Simulation summary

Crystal, Space group, System, Method, Remark, Result, expt.
cubic cesium lead bromide, Pm-3m, +1.5% uniaxial deformation along [110], LAK, -, "hole mass (harmonic mean over directions) 0.216 m_e; energy relative to the unstrained cell 0.373 meV/atom; uniaxial stress, positive in tension 0.205 GPa", unstrained CsPbBr3 (Pnma): hole mass = 0.26 m_e (angle-resolved photoelectron spectroscopy)
Cs2NaScF6, Fm-3m, -, DFT (LDA), -, calculated smallest direct gap 7.016 eV, -
Hf2Zr4C3N3, C2/m, -, DFT-PBEsol, -, density of states within about 0.4 eV of the Fermi level 0.248 states/eV per atom, -
ordered Sn0.25Si0.75, P3m1, -, DFT-PBE, -, volume 23.9 Å³ per atom, -
Mn3Co2NiSi6, Cmmm, keeping the Mn3Co2NiGe6 lattice, DFT-PBEsol, -, calculated band gap 0.00 eV, -
TiMoSe4, P-3m1, keeping the WMoSe4 lattice, PBE+D3(BJ), -, density of states within about 0.4 eV of the Fermi level 0.317 states/eV per atom, -
W2Al5N7, P-6m2, -, PET-OMat-S (machine-learned potential), -, formation energy -0.60 eV per atom, -
TlInAsI, Fmmm, -, DFT-PBE, -, formation energy -0.20 eV per atom, -
Al3Ti2, R-3m, -, DFT-PBE, doubtful, density of states within about 0.2 eV of the Fermi level 0.737 states/eV per atom, -
titanium diselenide, P-3m1, keeping the HfSe2 lattice, DFT (LDA), -, elastic constant C33 16.89 GPa; elastic constant C44 9.19 GPa, "unstrained TiSe2 (P-3m1): C33 = 39 GPa, C44 = 14.3 GPa"
HfZr2TiO8, Pmm2, -, RPBE, -, calculated smallest direct gap 2.292 eV, -
ceria (CeO2), Fm-3m, -1% uniaxial deformation along [110], PBE+D3(BJ), -, "energy relative to the unstrained cell 0.692 meV/atom; uniaxial stress, positive in tension -1.674 GPa", -
Co3Ni4Cu3, P3m1, "biaxial ε_∥ = +2%, (0001) plane", DFT (r2SCAN), -, strain normal to the (0001) plane -1.199 %, -
MoBC, P-6m2, -, PET-OMat-S (machine-learned potential), -, lowest optical phonon at the zone centre (negative if imaginary) -137.4 cm⁻¹, -
Ru2Ni2Cu3Al7, P4mm, -, PET-OMat-S (machine-learned potential), -, volume 13.0 Å³ per atom, -
Mg2SnGeO6, R3, -, DFT-PBE, -, elastic constant C33 277.5 GPa; elastic constant C44 81.80 GPa; Poisson's ratio (Hill average) 0.268; longitudinal speed of sound in a polycrystal 7.208 km/s; transverse speed of sound in a polycrystal 4.056 km/s; elastic Debye temperature 608.1 K, -